The (10-14) surface of SrAl2As2O7 in R32 was studied in r²SCAN, where its surface energy equals 0.95 J/m^2.

Within r²SCAN+rVV10, BaRhZn₃(110) surface in Imma, no. 74 is found to have a surface energy of 1.12 J/m^2.

Within the study of a defect in DD-RSH-CAM (with r²SCAN's lattice and size correction), Ca on Ho's site in Ho2ZnS4 in Pnma (remark: 4f levels left out) is found to have a donor ionisation energy EC − ED calculated with DD-RSH-CAM of 2.93 eV, an acceptor charge transition level (CTL) of the defect above EV in DD-RSH-CAM of 0.96 eV and a deepest defect level from the nearest band edge (DD-RSH-CAM) of 0.96 eV.

Within r²SCAN, the (103) surface of ThPd2Ge2 in I4/mmm is found to have a r²SCAN adsorption energy of H of -0.05 eV, an energy of adsorption of CO (r²SCAN meta-GGA) of -0.989 eV and a r²SCAN adsorption energy difference ΔE_H − ΔE_CO of 0.94 eV.

Cs₁₂Pb₁₁MgBr₂₄Cl₁₂ in C2/m, no. 12 was studied in HSEsol, where its computed electronic band gap equals 3.76 eV.

Within r²SCAN, TcBe₃ in P4/mmm, no. 123 (non-spin-polarized) is found to have a mass density of 5.44 g/cc, an atomization energy per atom of 4.69 eV atom⁻¹ and a DOS at EF of 0.449 per eV per atom.

La₅CuBi₃ in P6₃/mcm, no. 193 was studied in r²SCAN+rVV10, where its mass density equals 8.22 g/cc, its signed distance to the hull of all other phases (positive above) equals 30 meV per atom, its atomization energy per atom equals 4.56 eV atom⁻¹ and its DOS at EF equals 0.79 per eV per atom.

AgAuO₂ in P2₁/c, no. 14 was studied in DD-RSH-CAM with spin-orbit coupling, where its computed electronic band gap equals 2.33 eV.

m-HfO₂(111̄) surface was studied in HSE06, as a correction to r²SCAN, where its HSE06 electron affinity equals 2.21 eV and its HSE06 ionization potential equals 7.92 eV. Measurements on HfO2 (phase not stated) find an electron affinity of 2.5 eV.

HfMoSi(210) surface in Pnma, no. 62 was studied in PET-MAD, on structures that it relaxed and DFT didn't (remark: on (210), N next to Hf and Mo, H to Mo), where its activation energy for NH₃* dissociation (ML potential energies and geometries) equals 0.84 eV and its energy of the NH₃ dissociation transition state, optimised and evaluated with a machine-learned interatomic potential equals -0.539 eV.

The (331) surface of ScPt2In in Fm-3m was studied in r²SCAN, where its work function equals 4.32 eV.

Within r²SCAN, Ag3SbS3 in P212121 is found to have an average volume per atom of 23.7 A^3/atom. When Ag3SbS3 (R3c) is measured, the volume is 21.94 Å³/atom (diffraction).

FeCo₈ in I4/mmm, no. 139 was studied in r²SCAN+rVV10, for its lowest face, where its specific surface energy equals 2.77 J/m^2 and its electron work function equals 4.95 eV.

Pd₇Se₂ in P2₁/c, no. 14 was studied in GGA-PBEsol, where its G equals 39 GPa and its Young modulus equals 107 GPa.

CaTi5O11 in Pnma was studied in r²SCAN, where its formation enthalpy equals -3.36 eV atom⁻¹.

Ca₄TiN₄ in P1̄, no. 2 was studied in r²SCAN, where its mass density equals 3.11 g/cc, its signed distance to the hull of all other phases (positive above) equals -51 meV per atom and its atomization energy per atom equals 4.93 eV atom⁻¹.

Sb₄Te₃Se₃ in R3m, no. 160 was studied in r²SCAN+rVV10, where its G equals 20 GPa and its Young modulus equals 51 GPa.

InSbSe in Pm, no. 6 was studied in HSE, where its computed electronic band gap equals 1.36 eV.

ScTi₄N₅(312̄) surface in C2/m, no. 12 was studied in r²SCAN, where its work function equals 2.57 eV.

Within r²SCAN+rVV10, La₆MoO₁₂ in R3̄, no. 148 is found to have a mass density of 6.19 g/cc, a signed distance to the hull of all other phases (positive above) of 11 meV per atom and an atomization energy per atom of 6.93 eV atom⁻¹.

Zn₈TeSe₇(331) surface in F4̄3m, no. 216 was studied in r²SCAN, where its surface energy equals 0.53 J/m^2.

Within r²SCAN, Ag₅InSn in C2/c, no. 15 is found to have an average volume per atom of 19.2 A^3/atom.

An Ag_In center in calcite-type InBO₃ was studied in the study of a defect (r²SCAN, against HSE06's band edges), where its ΔEf of the defect at midgap under optimal growth conditions for its formation equals 2.08 eV.

A Nᵢ center in delta-SrSiO₃ was studied in r²SCAN, where its lattice volume expansion due to a single nitrogen interstitial equals 15.3 Å³ and its change in total cell magnetisation on addition of one nitrogen atom equals 1 μB.

A Te_Cd center in Cd₂Si(P₂O₇)₂ in C2/c, no. 15 was studied in the study of a defect in HSE06 (with r²SCAN's lattice and size correction), where its donor ionisation energy EC − ED calculated with HSE06 equals 3.02 eV, its EA − E_VBM of the defect (HSE06) equals 4.62 eV and its deepest defect level from the nearest band edge (HSE06) equals 3.02 eV.

Within r²SCAN+rVV10, CuSb in Pmma, no. 51 is found to have an average formation energy E_f for a vacancy set of 0.61 eV.

CuScS₂ in P3m1, no. 156 was studied in r²SCAN, where its Eb (hydrogenic donor) equals 49.1 meV, its donor Bohr radius equals 8.1 angstrom and its static dielectric constant for point-charge screening equals 17.6.

Ba2CaSi4B2O14 in I-42m was studied in PBE0, where its computed electronic band gap equals 7.41 eV.

Within r²SCAN, defect chalcopyrite ZnGa₂Te₄ in I4̄, no. 82 is found to have an incompressibility of 35 GPa. Experiment gives ZnGa2Te4 (alloy, I-42m) a bulk modulus of 39.8 GPa (295 K, diamond-anvil X-ray diffraction to 12.1 GPa).

Within r²SCAN, W₇Ni₆ in R3̄m, no. 166 is found to have a formation enthalpy of 0.03 eV atom⁻¹.

Within r²SCAN, Co₈Ni₂₃Cu in P4/mmm, no. 123 is found to have a maximum local magnetic moment of 2.09 μB, a magnetic polarization J of 1.11 T, a Fermi-level spin polarization magnitude of 78 % and a FM stabilisation energy against the most favourable competing order of 68 meV per magnetic atom.

Within r²SCAN, Sc₁₂Fe₁₂B₄₈F in P2/m, no. 10 (non-spin-polarized) is found to have a formation enthalpy of -0.61 eV atom⁻¹.